Calculated properties

| Compound | Space group | System | Functional | Remark | Result | lab value |
|---|---|---|---|---|---|---|
| GaAs | P4/nmm | - | rVV10 | - | crystal density 5.395 g/cc; average nearest-neighbor distance 2.639 angstrom; a 4.252 angstrom; c 4.924 angstrom; average Ga-site bond length (4 nearest neighbors) 2.639 angstrom | GaAs (F-43m): density = 5.32 g/cm³ (semi-insulating) |
| NiAsS | Pmn21 | - | DFT-r2SCAN | - | crystal density 5.852 g/cc; average nearest-neighbor distance 2.302 angstrom; a 3.557 angstrom; cell length b 4.687 angstrom; c 5.641 angstrom; average S-site bond length (4 nearest neighbors) 2.336 angstrom | NiAsS (gersdorffite, P213): density = 5.964 g/cm³ (299 K, X-ray diffraction) |
| NiRu₃Cu₈ intermetallic | P-3m1 | - | BEEF-vdW | - | formation enthalpy 0.14 eV per atom | - |
| CsRbNa2Cd2O4 | Cm | - | DFT (LDA) | - | direction-averaged hole mass m_h (harmonic mean) 2.105 m_e; ΔH_mix relative to CsNaCdO₂ (C2/m) and RbNaCdO₂ (C2/m) 2.574 meV/atom | - |
| LiO | P42/mmc | on the lattice of AgO | DFT-HSE06 | - | computed energy gap 0.00 eV | unstrained LiO (P63/mmc): optical gap = 3.0 eV (powder, 295 K, UV/Vis diffuse reflectance) |
| lithium zinc phosphate | I-4 | - | DFT-HSE06 | - | a 4.741 angstrom; c 7.453 angstrom; crystal density 3.316 g/cc; average nearest-neighbor distance 1.667 angstrom | - |
| TaTi₃Si₂Ge₂ | Pmmm | - | DFT-PBEsol | - | DOS near E_F (about ±0.2 eV) 0.612 states/eV per atom; polycrystalline shear modulus in the Voigt-Reuss-Hill approximation 56.37 GPa; modulus of elasticity (Hill average) 149.7 GPa; ν_H 0.327; isotropic aggregate V_P 5.527 km/s; isotropic aggregate V_S 2.800 km/s | - |
| CdHg₄Se₃Te₂ | Imm2 | +1.6% (001) biaxial strain | SOGGA | without LO-TO splitting | ω_max(Γ) 171 cm^-1 | - |